Calculated properties

Within r²SCAN, GaTi3N4 [P3m1] (no spin) is found to have an average volume per atom of 10.0 A^3/atom.

CaNdCo3 [Cmc21] was studied in r²SCAN, where its average volume per atom equals 18.9 A^3/atom.

Au2CrO6Pt [#14] was studied in r2SCAN+U, where its average volume per atom equals 12.8 A^3/atom.

Within rev-vdW-DF2, Al2Pd3S6 [#229] is found to have an average volume per atom of 20.9 A^3/atom.

Within r2SCAN+rVV10, CuO6SbTi2 [#146] is found to have an average volume per atom of 11.2 A^3/atom.

ordered Mg0.8Cd0.2S [#119] was studied in r²SCAN, where its average volume per atom equals 23.2 A^3/atom.

MnO6SnV [#13] was studied in r2SCAN+U+rVV10, where its average volume per atom equals 10.4 A^3/atom.

BSc3Se6 [#187] was studied in r2SCAN+rVV10, where its average volume per atom equals 25.2 A^3/atom.

Within PBEsol, GeNi2V [#194] is found to have an average volume per atom of 12.2 A^3/atom.

Within r²SCAN, MoCuSi2 [P4/nmm] is found to have an average volume per atom of 13.0 A^3/atom.

Within r²SCAN, strontium iodide [#58] is found to have an average volume per atom of 47.8 A^3/atom. In the lab, SrI2 (Pbca) shows a volume of 41.18 Å³/atom (diffraction).

Within r²SCAN, C4Co4Cu [#164] is found to have an average volume per atom of 8.8 A^3/atom.

Within r²SCAN, NiTi2NbN5 [P21] is found to have an average volume per atom of 9.9 A^3/atom.

Within r2SCANh, N5Nb3 [#63] is found to have an average volume per atom of 12.8 A^3/atom.

Within r²SCAN, Ag4CaMgO4 [#2] is found to have an average volume per atom of 15.4 A^3/atom.

Within r2SCAN+rVV10, RhS3Y [#62] is found to have an average volume per atom of 17.9 A^3/atom.